DFT results

HgPbTe2 [P63mc] by WC → formation energy per atom -0.10 eV atom⁻¹
W2FeB2 [P4/mbm, No. 127], uniaxially strained by +1.5% along [001], zero transverse strain by PBEsol+SOC → magnetic moment 0.33 μB/atom
SrVF6 [Fm-3m] by PET-OMat-S (machine-learned potential) → cell volume per atom 20.1 A^3/atom
CsVCl6 [F-43m, No. 216] by PBEsol → Poisson's ratio (Hill) 0.352, longitudinal sound velocity vl (polycrystalline) 1.803 km s⁻¹, transverse elastic wave velocity in the polycrystal 0.862 km s⁻¹, elastic Debye temperature θD 91.22 K
Zr3O [R-3c, No. 167], +3% biaxial strain parallel to (11-20) by HSE06 → cell volume per atom 18.3 A^3/atom; vs experimental value: unstrained Zr3O (R-3c): volume = 17.83 Å³/atom (diffraction)
Fe5Zn [Cmmm, No. 65] by vdW-DF-cx → calculated VBM–CBM gap 0.00 eV
orthorhombic ZnSnN2 [Pna21, No. 33] by WC → calculated smallest direct gap 0.221 eV
ordered Ga0.4Al0.6N [Imm2, No. 44] by PBEsol → hole effective mass (harmonic mean over directions) 0.888 m_e
Co2Ga2Ge [P-3m1, No. 164], +1% biaxial strain parallel to (0001) by N12 → cell volume per atom 13.3 A^3/atom
Ga6N4PAs [P3m1, No. 156] by optB88-vdW → calculated VBM–CBM gap 0.00 eV
Ti4FeAu3 [P4/mmm, No. 123], -1.5% biaxial strain parallel to (110) by PBEsol → density of states within about 0.2 eV of the Fermi energy 1.123 states/eV per atom, E_strain 4.959 meV atom⁻¹, average in-plane stress (σxx + σyy)/2 (tensile > 0) -3.180 GPa
elpasolite Cs2NaYBr6 [Fm-3m, No. 225], +0.8% biaxial strain parallel to (001) by rSCAN → calculated smallest direct gap 4.693 eV
C8H10 [P21/c, No. 14], at p = 1 GPa by r2SCAN+D3(BJ) → cell volume per atom 7.8 A^3/atom; vs experimental value: C8H10 (P21/c) at ambient pressure: volume = 9.18 Å³/atom (160 K, diffraction)
ZrCo5Al2 [R-3m] by PBEsol (remark: doubtful) → frequency of the lowest Γ-point optical mode (negative values denote imaginary frequencies) 133.2 cm-1
Li2SnF6 [P321, No. 150], +1% biaxial strain parallel to (10-10) by HSE06 → calculated smallest direct gap 7.988 eV, E_strain 0.437 meV atom⁻¹, average in-plane stress (σxx + σyy)/2 (tensile > 0) 0.581 GPa
Mg2PbZnTe4 [Pm] by r²SCAN → minimum first-shell distance around Mg 2.782 Å, longest Mg–neighbour distance in the first coordination sphere 2.954 Å
ZnY2SiN4 [I-42m, No. 121], at the lattice parameters of ZnY2GeN4 by PBEsol → average nearest-neighbour interatomic distance 1.965 Å, average nearest-neighbor distance at the 4-coordinate Si site 1.802 Å
KBe2BO3Br2 [R32, No. 155] by HSE06@PBE → calculated smallest direct gap 6.057 eV
Ir2Pt2Cu3 [C2/m, No. 12] by PET-OMat-S (machine-learned potential) → formation energy per atom 0.02 eV atom⁻¹
ZnWO4 [P2/c] by GLLB-SC → calculated smallest direct gap 5.007 eV
MgLi2GeS4 [I-42m] by MACE-MPA-0 (machine-learned potential) → formation energy per atom -1.04 eV atom⁻¹
C5H8Te3 [C2/c, No. 15] by HSE06+D3 → calculated VBM–CBM gap 1.62 eV
L12 TiPd3 [Pm-3m], -1.2% biaxial strain in the (111) plane by MEAM (force field) → cell volume per atom 14.7 A^3/atom; vs experimental value: unstrained TiPd3 (Pm-3m): volume = 13.94 Å³/atom (diffraction)
Mo2CrPtN [P4/mmm] by TPSS → magnetic moment 0.19 μB/atom